When Ag at the Na position (AgNa) in natrotantite (Na2Ta4O11) (1/4 substitution) is calculated with DFT-LDA, the theoretical widest gap near the Fermi level is 2.892 eV and the theoretical gap between filled and empty levels is 2.892 eV. In experiments on undoped Na2Ta4O11 (R-3c), the band gap is 4.3 eV (powder). When the neutral N vacancy (VN) (next to 2 P) in N3 P1 Ti1 (Amm2) (simulation box of 30 atoms) is calculated with GGA-PBE, the theoretical widest gap near the Fermi level is 0.201 eV and the theoretical gap between filled and empty levels is 0.000 eV. We ran GGA-PBEsol on ordered AlP0.75As0.25 (R3m) and found that its theoretical widest gap near the Fermi level is 1.146 eV and its theoretical gap between filled and empty levels is 1.146 eV. We ran GGA-PBEsol on Ca substituting for Lu in GdLuO3 (P3m1) (16.7% Ca) and found that its theoretical widest gap near the Fermi level is 3.142 eV and its theoretical gap between filled and empty levels is 0.000 eV.